| crystal | space group | system | functional | remark | result | experimental value |
|---|---|---|---|---|---|---|
| GeSi3 | #31 | -1.5% (001) biaxial strain | MACE-MPA-0 (machine-learned potential) | without LO-TO splitting | highest zone-center phonon frequency 422 cm-1 | Si0.75Ge0.25 (diamond-type random alloy, Fd-3m): highest zone-centre phonon = 502 cm⁻¹ (film, 300 K, Raman scattering) |
| HfZrTi2Se8 | Pmm2 | +2% biaxial strain in the (001) plane | r2SCAN | - | theoretical band gap 0.00 eV | - |
| In3Ga2AlP6 | #8 | +1% strain applied along the [100] axis | PBEsol | - | hole mass (harmonic mean over directions) 0.193 m_e; energy relative to the unstrained cell 0.834 meV/atom; uniaxial stress, positive in tension 1.224 GPa | - |
| B2 NiAl | Pm-3m | - | PBEsol | - | volume 11.8 Å³/atom | volume = 11.96 Å³/atom (diffraction) |
| zinc germanium dinitride (ZnGeN2) | #156 | - | PET-OMat-S+D3(BJ) (machine-learned potential) | without LO-TO splitting | highest zone-center phonon frequency 755 cm-1 | ZnGeN2 (Pna21): highest zone-centre phonon = 785.9 cm⁻¹ (single crystal, polarized micro-Raman) |
| hafnium(IV) telluride (HfTe2) | - | two-dimensional structure, both in-plane lattice constants changed by +1% | PBE | - | work function 4.72 eV | - |
| NbWAs2P2 | #8 | +1.5% strain applied along the [001] axis | PET-OMat-S (machine-learned potential) | - | volume 17.0 Å³/atom | - |
| KMgWNbO6 | #216 | - | PET-OMat-S (machine-learned potential) | - | lowest optical phonon at the zone centre (negative if imaginary) -219.5 cm⁻¹ | - |